monoclinic Cu₂SiTe₃ (space group No. 8); optPBE-vdW; calculated energy band gap: 0.0 eV
B2NP (space group P-4m2), -1.5% biaxial strain in the (110) plane; GW (G₀W₀@r²SCAN); calculated min. direct gap: 2.268 eV
rhombohedral LaAgO₃ (space group No. 167), constrained to the LaCuO₃ lattice; r²SCAN (remark: without LO-TO splitting); maximum zone-center phonon frequency (no LO-TO splitting): 800 cm-1
orthorhombic SrCaPt₂Al (space group No. 44); GGA-PBEsol; formation enthalpy: -0.9 eV per atom
cubic Na₃PoF (space group No. 221); GGA-PBEsol; V/N: 21 A^3/atom
fluorite-type PtSn₂; GGA-PBEsol; V/N: 22 A^3/atom [measured: volume = 22.19 Å³/atom (diffraction)]
rhombohedral Ba₃Ta₂O₈ (space group No. 166); MS-B86bl; formation enthalpy: -2.9 eV per atom
Cs5K3S2Se2 (space group Cm); r²SCAN; V/N: 44 A^3/atom